First-principles data

Task: estimate the DFT-HSE06 result for SnRuPb2O6 (space group P4/mmm).
Answer: highest spin magnetic moment among all atomic sites 1.136 μB

Task: estimate the PBE+D3(BJ) result for PtWS2Se2 (space group P-3m1) (remark: doubtful).
Answer: electronic density of states near the Fermi level (within about 0.2 eV) 0.200 states/eV per atom

Task: estimate the DFT-r2SCAN result for NbMoCN (space group R3m).
Answer: cell volume per atom 10.8 Å3/atom

Q: What does vdW-DF give for HgMg2S2Se (space group P3m1)?
A: The minimum optical phonon frequency ω_min at the Γ point (imaginary modes negative) is 28.50 cm-1.

Task: estimate the PET-MAD-S 1.6 (machine-learned potential) result for AlGaIn2N4 (space group P3m1).
Answer: cell volume per atom 13.2 Å3/atom

Task: estimate the DFT-PBE result for MgZn2O3 (space group P3m1) (+3% biaxial strain in the (0001) plane).
Answer: cell volume per atom 12.6 Å3/atom

Task: estimate the DFT-PBEsol result for B2 nickel monoaluminide (space group Pm-3m).
Answer: C44 128.0 GPa, ν_H 0.302, speed of sound (longitudinal, polycrystalline) 6.774 km s⁻¹, polycrystalline transverse sound velocity 3.609 km s⁻¹ and elastic Debye temperature θ_D 528.2 K
Measurements on it find a C44 of 112.1 GPa (single crystal) and a Poisson's ratio of 0.307.

Task: estimate the DFT-PBEsol result for SnZrPb2O6 (space group P4/mmm) (lattice parameters set to Pb2TiSnO6 values).
Answer: average nearest-neighbour interatomic distance 2.153 angstrom and average distance from the Zr site to its 6 nearest neighbors 2.007 angstrom

Task: estimate the rVV10 result for PtSnSe4 (space group P-3m1) (biaxial ε_∥ = -0.75%, (0001) plane).
Answer: (0001) out-of-plane strain 1.197 %

Q: What does optB88-vdW give for Cu4InGa3O8 (space group P-3m1) (remark: doubtful: it includes the strain energy of another functional's geometry)?
A: The formation enthalpy is -1.44 eV atom⁻¹.

Q: What does DFT-r2SCAN give for ReTaS2Te2 (space group Imm2) (ε_biax = +3% in the (010) plane, all other strains zero)?
A: The electronic density of states near the Fermi level (within about 0.4 eV) is 0.479 states/eV per atom, the strain energy is 18.76 meV atom⁻¹ and the average in-plane stress (σ_xx + σ_yy)/2 (tensile > 0) is 4.036 GPa.

Task: estimate the DFT-PBEsol result for NiCoFe (space group P3m1).
Answer: electronic density of states near the Fermi level (within about 0.2 eV) 1.260 states/eV per atom, average Fermi velocity 2.417 10⁵ m/s, near-E_F spin polarization -61.47 % and highest spin magnetic moment among all atomic sites 2.347 μB

Task: estimate the DFT-PBEsol result for scandium aluminate (ScAlO3) (space group R-3) (R3 configuration, 57% heteroatomic pairs).
Answer: cell volume per atom 10.0 Å3/atom
Experimentally, ScAlO3 (Pnma) has a volume of 9.30 Å³/atom (diffraction).

Q: What does DFT-PBEsol give for rhombohedral Bi (space group R-3m) (remark: doubtful: the k-mesh, or the interpolation on it, may be too coarse)?
A: The electronic density of states near the Fermi level (within about 0.4 eV) is 0.214 states/eV per atom.

Task: estimate the DFT-PBEsol result for CsCl-type FeCo.
Answer: magnetization M 2.26 μB/atom
In the lab, it shows a saturation moment per atom of 2.4 μB (nearly complete atomic order).

Q: What does DFT-PBEsol give for an ultrathin sheet of copper indium sulfide (CuInS2)?
A: The calculated smallest direct gap is 1.071 eV.

Q: What does AM05 give for Ba2ZrPbO6 (space group P4/mmm) (+2.4% biaxial strain in the (001) plane) (remark: doubtful: the gap is so narrow that the bands may be inverted)?
A: The directional harmonic mean hole mass ⟨1/m_h*⟩⁻¹ is 1.374 m₀.

Q: What does DFT-PBEsol give for VZrSi2 (space group P21/m)?
A: The average distance from the V site to its 7 nearest neighbors is 2.598 angstrom.

Task: estimate the DFT-PBE result for Nb3HfO8 (space group P-4m2) (at 12 GPa).
Answer: cell volume per atom 11.9 Å3/atom

Task: estimate the DFT-r2SCAN result for Pd3Au5 (space group P4mm).
Answer: electronic density of states near the Fermi level (within about 0.2 eV) 0.537 states/eV per atom

Task: estimate the SevenNet-l3i5 (machine-learned potential) result for Al2GaSb2As (space group Cm).
Answer: minimum optical phonon frequency ω_min at the Γ point (imaginary modes negative) 50.80 cm-1

Q: What does DFT-r2SCAN give for FeInF4 (space group C2/c)?
A: The magnetization M is 0.00 μB/atom.

Q: What does DFT-PBEsol give for yttrium tantalate (YTaO4) (space group P-4m2) (at 2.5 GPa)?
A: The cell volume per atom is 11.1 Å3/atom.
When YTaO4 (P2/c) at ambient pressure is measured, the volume is 12.25 Å³/atom (diffraction).

Task: estimate the PET-OMAD-S (machine-learned potential) result for Nb2BiK3O9 (space group P4mm) (biaxial ε_∥ = +3.6%, (001) plane).
Answer: strain energy 35.72 meV atom⁻¹ and average in-plane stress (σ_xx + σ_yy)/2 (tensile > 0) 10.97 GPa